Computed values

MACE-MPA-0 (machine-learned potential) gives orthorhombic Zn3Au3Si2 (Pmmm, no. 47) (under 8 GPa pressure) a volume of 15.1 Å³/atom. GGA-PBEsol predicts that tetragonal GeSc2Se2Te2 (I-4m2, no. 119) (under biaxial strain of -1.6% in the (001) plane) has a volume of 24.7 Å³/atom. MACE-MPA-0 (machine-learned potential) predicts that Si3Ge3N8 (R3) (+3% uniaxial strain along [0001]) has a volume of 10.9 Å³/atom. GGA-PBE predicts that cubic Ba2ScNbSe6 (Fm-3m, no. 225) has a volume of 27.9 Å³/atom. GGA-PBEsol predicts that rhombohedral SrCdF4 (R-3m, no. 166) has a volume of 14.5 Å³/atom. GGA-PBEsol predicts that monoclinic Ga6AsSb5 (Cm, no. 8) (under biaxial strain of +0.5% in the (001) plane) has a volume of 27.7 Å³/atom. GGA-PBE predicts that TiO2 (anatase) (under biaxial strain of -2.4% in the (001) plane) has a volume of 11.6 Å³/atom. Experimentally, unstrained TiO2 (I41/amd) has a volume of 11.36 Å³/atom (diffraction). PET-OMAD-S (machine-learned potential) gives TiMoN2 (P63/mmc) (-1% biaxial strain in the (0001) plane) a volume of 9.4 Å³/atom. r2SCAN meta-GGA gives cubic In3Bi (Fm-3m, no. 225) a volume of 28.7 Å³/atom. LAK gives orthorhombic NbTaSi2 (Pmmm, no. 47) a volume of 16.0 Å³/atom. GGA-PBEsol gives monoclinic YAlTaNbO8 (P2, no. 3) (+2% [010] uniaxial strain) a volume of 11.5 Å³/atom. GGA-PBEsol predicts that GeMoO5 (Pmn21) (-1.5% uniaxial strain along [010]) has a volume of 12.1 Å³/atom. optB88-vdW predicts that tetragonal TaMoC2 (P4/mmm, no. 123) has a volume of 10.9 Å³/atom. GGA-PBE gives Pr7V4C9 (C2/m) a volume of 18.1 Å³/atom. PBE+D3(BJ) gives hexagonal WMoS2Se2 (P-6m2, no. 187) (under 8 GPa pressure) a volume of 16.7 Å³/atom. r2SCAN meta-GGA predicts that trigonal In2AlAs2Sb (P3m1, no. 156) (under biaxial strain of -0.8% in the (0001) plane) has a volume of 28.3 Å³/atom. GGA-PBE predicts that monoclinic Nb3W3C5 (Cm, no. 8) has a volume of 11.7 Å³/atom. GGA-PBEsol gives monoclinic In3Ag5O4 (C2/m, no. 12) (remark: doubtful: it relaxed to a cell whose proportions differ from the given one's by over 8%) a volume of 18.9 Å³/atom. PET-OMat-S (machine-learned potential) predicts that rhombohedral Fe3CdSn (R3m, no. 160) (under biaxial strain of +1.5% in the (0001) plane) has a volume of 16.3 Å³/atom. MACE-MPA-0 (machine-learned potential) gives orthorhombic ZrPtSi (Pnma, no. 62) a volume of 16.6 Å³/atom. Experimentally, it has a volume of 16.17 Å³/atom (295 K, diffraction). PET-OMat-S (machine-learned potential) predicts that Ga3Al2Sb3Bi2 (R3m) has a volume of 31.5 Å³/atom. CHGNet 0.3.0 (machine-learned potential) gives rhombohedral Hf2CN (R-3m, no. 166) (+0.5% [100] uniaxial strain) a volume of 12.1 Å³/atom. DFT-LDA gives rhombohedral Ga5P2As3 (R3m, no. 160) a volume of 21.4 Å³/atom. GGA-PBEsol predicts that tetragonal AuTlSe2 (I-4m2, no. 119) has a volume of 24.4 Å³/atom. GGA-PBE predicts that monoclinic LaYNb2O8 (C2, no. 5) (-0.5% [010] uniaxial strain) has a volume of 13.4 Å³/atom. GGA-PBE gives zinc-blende SiGe (F-43m) (+1.2% biaxial strain in the (110) plane) a volume of 22.5 Å³/atom. r2SCAN meta-GGA predicts that cubic Cu2O (Pn-3m, no. 224) has a volume of 12.8 Å³/atom. Experiment gives Cu2O (Pn-3m) a volume of 12.96 Å³/atom (diffraction). r2SCAN+D3(BJ) predicts that trigonal GeSSe (P3m1, no. 156) has a volume of 21.2 Å³/atom. PET-OMAD-S (machine-learned potential) gives C15 NbCr2 (Fd-3m) a volume of 13.5 Å³/atom. In the lab, it shows a volume of 14.13 Å³/atom (diffraction). GGA-PBEsol gives Pb2TiSnO6 (Pmm2) (at 6 GPa) a volume of 12.6 Å³/atom. GGA-PBE gives defect chalcopyrite CdGa2Te4 (I-4, no. 82) (-0.75% [001] uniaxial strain) a volume of 33.4 Å³/atom. In experiments on unstrained CdGa2Te4 (I-4), the volume is 31.32 Å³/atom (diffraction). MACE-MPA-0 (machine-learned potential) gives BAlN2 (P3m1) a volume of 8.2 Å³/atom.